First-principles data

zinc-blende InSb (F-43m), +1% uniaxial strain along [110]
functional: r2SCAN meta-GGA
density: 5.551 g/cm³
mean distance to the nearest neighbour: 2.840 Å
shortest distance from In to its first shell of neighbours: 2.840 Å
longest distance from In to its first shell of neighbours: 2.847 Å
mean transverse strain: -0.256 %
experimental value: unstrained InSb (cubic, F-43m): density 5.775 g/cm³ (300 K)

Mn2Al (I4/mcm)
functional: DFT-LDA
remark: not the ground state; doubtful: it includes the strain energy of another functional's geometry
formation energy: 0.18 eV per atom

CuIn3Sb2Te2 (P-4m2), -1% strain applied along the [100] axis
functional: DFT (PBEsol)
energy relative to the unstrained cell: 0.486 meV/atom
uniaxial stress, positive in tension: -0.521 GPa

Ca6ZrSe2S6 (Fm-3m)
functional: HISS+SOC
electron effective mass: 0.60 electron masses

Lu5YO9 (P31m)
functional: r2SCAN+D3(BJ)
volume: 12.7 Å³ per atom

Hg4MgS5 (R-3m)
functional: HSE06 hybrid DFT
remark: doubtful
density of states within about 0.2 eV of the Fermi level: 0.244 states/eV per atom

CuIn2AsTe2 (I-4m2)
functional: r2SCAN meta-GGA
volume: 29.7 Å³ per atom

GeTiO4 (Cc), (100)-plane biaxial strain: +2%, cell clamped out of plane
functional: r2SCAN+D3(BJ)-ATM+SOC
energy relative to the unstrained cell: 0.851 meV/atom
mean in-plane stress, positive in tension: 0.335 GPa

BN (F-43m)
functional: PET-OMat-S+D3(BJ) (machine-learned potential)
volume: 5.8 Å³ per atom
experimental value: volume 5.91 Å³/atom (diffraction)

SnBeSeTe (P63mc)
functional: rVV10
hole mass (harmonic mean over directions): 0.307 m_e
shear modulus (Hill average): 14.31 GPa
Young's modulus (Hill average): 36.87 GPa
elastic constant C11: 84.92 GPa
elastic constant C12: 24.06 GPa

Re3S5Se (P3m1)
functional: r2SCAN+D3(BJ)
lowest optical phonon at the zone centre (negative if imaginary): 23.04 cm⁻¹

CoNiB2 (Amm2), at 4 GPa
functional: PET-OMat-S (machine-learned potential)
volume: 7.8 Å³ per atom

WAlSe4 (Cmmm)
functional: optB88-vdW
density of states within about 0.4 eV of the Fermi level: 0.671 states/eV per atom

Sr2CdO3 (I4/mmm)
functional: DFT (PBEsol)
elastic constant C33: 192.6 GPa
elastic constant C44: 51.41 GPa
Poisson's ratio (Hill average): 0.264
longitudinal speed of sound in a polycrystal: 5.418 km/s
transverse speed of sound in a polycrystal: 3.068 km/s
elastic Debye temperature: 406.2 K

Hf4InGeN2 (P-6m2), in the Hf4InSnN2 lattice
functional: BEEF-vdW
density of states within about 0.2 eV of the Fermi level: 0.390 states/eV per atom

LiYS2 (I-42d)
functional: DFT (PBEsol)
electron effective mass: 0.79 electron masses